We ran DFT (r2SCAN) on W2LiBO8 (Pc, No. 7) and found that its formation energy from the elements is -2.38 eV per atom.
When Pt4KGe2 (Cmmm, No. 65) (spin-paired calculation) is calculated with DFT (r2SCAN), the computed band gap is 0.00 eV.
We ran DFT (PBE) on Ge4Te2SeS (P1, No. 1) and found that its magnetic moment is 0.00 μB per atom.
We ran DFT (r2SCAN) on ordered Ga0.5Al1.5Te3 (P1, No. 1) and found that its density is 4.66 g/cm³, its ΔE vs. competing phases is 14 meV/atom and its cohesion energy is 3.23 eV per atom.
When IrRbCl6 (R-3m, No. 166) is calculated with r2SCAN+rVV10, the largest atomic magnetic moment is 0.83 μB, the magnetic polarization J is 0.00 T and the energy of the lowest non-ferromagnetic order relative to the ferromagnetic state is -34 meV per magnetic atom.
When GaIrTa (P63/mmc, No. 194) is calculated with DFT (PBE), the density is 15.69 g/cm³, the ΔE vs. competing phases is 19 meV/atom, the cohesion energy is 6.49 eV per atom and the D(EF) is 0.49 per eV per atom.
We ran DFT (PBE) on Au3Tm (Pmma, No. 51) and found that its density is 16.03 g/cm³, its ΔE vs. competing phases is 24 meV/atom and its D(EF) is 0.39 per eV per atom.
When CaRuF5 (C2/c) is calculated with DFT (PBE), the computed band gap is 0.00 eV.
We ran DFT (r2SCAN) on Sn2Li7 (P-3m1, No. 164) and found that its formation energy from the elements is -0.41 eV per atom. As measured, Sn2Li7 (Cmmm) has a formation enthalpy of -360.9 kJ/mol (powder, calorimetry).
When Mn4La2BaSi4 (I4/mmm, No. 139) is calculated with DFT (r2SCAN), the average volume per atom is 22.0 Å³ per atom.
When MnTcO3 (C2/c) is calculated with r2SCAN+U, the density is 5.50 g/cm³ and the ΔE vs. competing phases is 85 meV/atom.
We ran DFT (r2SCAN) on Cs2AsF5 (I4mm, No. 107) and found that its average volume per atom is 22.7 Å³ per atom.